When Cd4SSe2Te (P-4m2) (-1% uniaxial strain along [001]) is calculated with HSE06, the calculated band gap is 1.38 eV.
When NiPd2RuSi4 (Pm, monoclinic) is calculated with AM05, the density of states within about 0.2 eV of the Fermi level is 0.244 states/eV per atom.
When Al5Rh2Ni2Si3 (Fmm2, orthorhombic) is calculated with PET-OMat-S (machine-learned potential), the lowest optical phonon at the zone centre (negative if imaginary) is 102.0 cm⁻¹.
When SnS (P-6m2) is calculated with LDA (VWN), the density of states within about 0.2 eV of the Fermi level is 0.270 states/eV per atom and the mean Fermi velocity is 6.955 10⁵ m/s.
When AlNi2Mg (P4/mmm, tetragonal) is calculated with r2SCAN, the lattice constant a is 2.864 Å, the lattice constant c is 6.211 Å, the density is 5.498 g/cm³, the mean distance to the nearest neighbour is 2.504 Å and the shortest distance from Ni to another atom is 2.452 Å.
When Zr2Hf3N4 (C2/m, monoclinic) (-2.4% biaxial strain in the (001) plane) is calculated with MACE-MPA-0 (machine-learned potential), the volume is 12.8 Å³ per atom.
When HgMg4Te5 (R-3m, rhombohedral) (at 1 GPa) is calculated with r2SCAN, the density of states within about 0.2 eV of the Fermi level is 0.162 states/eV per atom.
We ran GAM on CuBa2O3 (Immm, orthorhombic) and found that its volume is 18.1 Å³ per atom.
We ran SevenNet-0 (machine-learned potential) on orthorhombic CsPbBr3 (Pnma) and found that its volume is 40.8 Å³ per atom. In experiments on CsPbBr3 (Pnma), the volume is 39.66 Å³/atom (293 K, diffraction).
We ran PET-OMat-S (machine-learned potential) on Ta4NbV3Fe4 (P2/m) and found that its bulk modulus is 191 GPa.
We ran Stillinger-Weber (force field) on Hg3Cd2S2Te3 (Cm, monoclinic) and found that its bulk modulus is 49 GPa.
When Ga4Hg3PdBa2 (P-4m2, tetragonal) is calculated with HSE06 (remark: without LO-TO splitting), the top optical phonon is 182 cm⁻¹.
When PtSi2 (Pnnm, orthorhombic) (on the lattice of PtGe2) is calculated with PBEsol, the bulk modulus is 96 GPa.
We ran AM05 on Rb2O (I41/amd) and found that its energy of formation is -0.84 eV per atom. Measurements on Rb2O (Fm-3m) find a formation enthalpy of -78.9 kcal/mol, or -1.14 eV/atom (marked doubtful in source).
When MnTi6Sb2 (P-62m, hexagonal) is calculated with TM, the density of states within about 0.2 eV of the Fermi level is 1.106 states/eV per atom.
When LiSmCu2P2 (P-3m1) is calculated with PBEsol, the energy of formation is -0.80 eV per atom.
We ran r2SCAN on Ir7Ni (Fm-3m) and found that its volume is 14.0 Å³ per atom.
We ran PBEsol on Al5CoNb (P4/mmm, tetragonal) and found that its volume is 15.1 Å³ per atom.
We ran PBE+U on CoSr2Ge2O7 (P-421m, tetragonal) and found that its energy of formation is -2.52 eV per atom.
When C5H4N2S2 (P21/m, monoclinic) is calculated with mBJ, the calculated band gap is 1.50 eV.
When Bi3SbTe6 (R-3m) is calculated with HSE06, the calculated band gap is 0.69 eV.
We ran HSE06 on LaMnGe (P4/nmm) (+1% uniaxial strain along [001]) and found that its density of states within about 0.2 eV of the Fermi level is 0.376 states/eV per atom, its spin polarisation near the Fermi level is -54.69 % and its largest spin moment on one atom is 3.982 μB. In experiments on unstrained LaMnGe (P4/nmm), the ordered moment is 2.41 μB (for Mn, 280 K, neutron powder diffraction).
We ran PBEsol on In2Al3PAs4 (Imm2) (+2% biaxial strain in the (001) plane) and found that its energy relative to the unstrained cell is 5.523 meV/atom and its mean in-plane stress, positive in tension is 1.792 GPa.
We ran r2SCAN on Bi4AuPd5 (Immm, orthorhombic) (at 6 GPa) and found that its density of states within about 0.2 eV of the Fermi level is 0.414 states/eV per atom.